First-principles data

Task: estimate the PET-MAD-S 1.6 (machine-learned potential) result for Mg3Y3RhAgCu (space group P-6) (remark: without LO-TO splitting).
Answer: ω_max(Γ) 251 cm^-1

Task: estimate the WC result for Ba₂SnTiO₆ (space group P4/mmm) (Pmm2 starting configuration).
Answer: volume per atom 13.5 Å³/atom

In the lab, ZnV2O6 (C2/m) shows a smallest direct gap of 2.6 eV (powder, diffuse reflectance).
Q: What does HSE06 give for zinc metavanadate (space group C2) (remark: doubtful: the cell's symmetry or starting geometry may have kept it from a lower structure)?
A: The calculated minimum direct band gap is 4.167 eV.

Task: estimate the r2SCAN result for ZrSnSe₂S₂ (space group P4̄) (ε_biax = +0.8% in the (110) plane).
Answer: c 10.73 Å, crystallographic density Dx 3.783 g/cm3, nearest-neighbor distance averaged over all atoms 2.467 Å, min. S–1NN distance 2.407 Å, distance from S to its farthest first-shell neighbor 2.425 Å and εzz (z normal to the (110) plane) -0.748 %